Computed values

Q: What does DFT (PBE) give for K2Ni3SiAs4 (C222)?
A: The total magnetic moment per atom is 0.00 μB per atom.

Q: What does DFT (PBE) give for Zr4In2BO (P-3m1)?
A: The Fermi-level density of states is 0.444 states/eV per atom.

Q: What does DFT-LDA give for MgNiCr4O8 (F-43m) (+1.2% isotropic strain within the (111) plane)?
A: The total magnetic moment per atom is 0.89 μB per atom.

Task: estimate the DFT-LDA result for TaMoCo6 (P4/mmm) (remark: doubtful).
Answer: total magnetic moment per atom 0.00 μB per atom

Task: estimate the SevenNet-0 (machine-learned potential) result for SnSiO4 (P321).
Answer: formation energy from the elements -2.06 eV/atom

Q: What does DFT (PBE) give for BiAlO3 (R-3c) (remark: doubtful: it includes the strain energy of another functional's geometry)?
A: The formation energy from the elements is -1.90 eV/atom.

Q: What does DFT (PBE) give for Cu2PbO2 (C2/c) (-2.25% biaxial strain in the (001) plane, other dimensions held)?
A: The calculated VBM–CBM gap is 0.54 eV.
Measurements on unstrained Cu2PbO2 (C2/c) find a band gap of 1.7 eV (powder, optical measurement).

Task: estimate the DFT (PBEsol) result for Co4Pt3Pd (Pmmm).
Answer: N(E) within ~0.2 eV of E_F 1.130 states/eV per atom, DOS spin polarization near E_F -64.45 % and maximum local spin moment 1.831 Bohr magnetons

Task: estimate the DFT-LDA result for Ni2AgCu3 (Pm).
Answer: calculated VBM–CBM gap 0.00 eV

Task: estimate the revPBE result for TiSiC2 (P6_3mc).
Answer: average volume per atom 12.1 Å³ per atom

Task: estimate the HSE06 hybrid DFT result for WMoSe2Te2 (P3m1) (+3% biaxial strain in the (0001) plane).
Answer: calculated lowest direct bandgap 1.315 eV

Q: What does DFT (PBE) give for Cs3CoBr5 (I4/mcm) (-2% biaxial strain in the (001) plane)?
A: The a-axis lattice constant is 9.695 Å, the c-axis length is 15.60 Å, the mass density is 3.884 g/cm^3, the mean nearest-neighbor separation is 2.976 Å, the shortest bond length from Co to its first coordination sphere is 2.400 Å and the first-shell Co bond distance (max.) is 2.400 Å.
As measured, unstrained Cs3CoBr5 (tetragonal, I4/mcm) has a = 9.62, c = 15.16 Å.